Calculated properties

When zincblende BN is calculated with DFT (LDA), the average volume per atom is 5.7 Å³/atom. In experiments on BN (F-43m), the volume is 5.91 Å³/atom (diffraction).

When Cs2TlInF6 [Fm-3m] is calculated with PET-OMat-S (machine-learned potential), the average volume per atom is 22.3 Å³/atom.

When CTiO4 [Cmmm] is calculated with DFT-PBE, the average volume per atom is 8.5 Å³/atom.

When ordered Ge0.5Si2.5N4 [Pm, No. 6] (-3% biaxial strain in the (001) plane) is calculated with GFN1-xTB (tight binding), the average volume per atom is 11.2 Å³/atom.

When B1 BaTe (-2.4% uniaxial strain along [001]) is calculated with DFT (r2SCAN), the average volume per atom is 43.7 Å³/atom. Measurements on unstrained BaTe (Fm-3m) find a volume of 42.62 Å³/atom (diffraction).

When rocksalt HfC is calculated with revPBE, the average volume per atom is 12.7 Å³/atom.

When ordered Ge0.25Si0.75 [P-4m2, No. 115] (-1% biaxial strain in the (100) plane) is calculated with DFT-PBE, the average volume per atom is 21.0 Å³/atom.

When W3TaS2Se6 [Pm, No. 6] (+0.75% uniaxial strain along [001]) is calculated with PBE+D3(BJ), the average volume per atom is 19.6 Å³/atom.

We ran PET-OMAD-S (machine-learned potential) on face-centered cubic Li and found that its average volume per atom is 20.2 Å³/atom. Experiment gives it a volume of 21.35 Å³/atom (diffraction).

We ran PBE+U on the strontium manganese nickel oxide Sr3MnNiO6 [C2/c, No. 15] and found that its average volume per atom is 13.5 Å³/atom.

We ran DFT-PBEsol on InGa4P2Sb3 [R3m] and found that its average volume per atom is 26.2 Å³/atom.

When Hf2Zr2NbN5 [I4/mmm] (-2% biaxial strain in the (110) plane) is calculated with PET-OMat-S (machine-learned potential), the average volume per atom is 11.4 Å³/atom.

When the titanium niobium germanide Ti5Nb5Ge6 [Amm2, No. 38] (+1.2% uniaxial strain along [100]) is calculated with CHGNet 0.3.0 (machine-learned potential), the average volume per atom is 17.1 Å³/atom.

We ran DFT-PBE on the osmium oxide OsO3 [Pm-3m, No. 221] and found that its average volume per atom is 13.4 Å³/atom.

We ran CHGNet 0.3.0 (machine-learned potential) on the sodium silver lithium sulfide NaAg3Li4S4 [P-43m, No. 215] and found that its average volume per atom is 18.6 Å³/atom.

When AlScPAs [Pmm2, No. 25] is calculated with SevenNet-0 (machine-learned potential), the average volume per atom is 24.7 Å³/atom.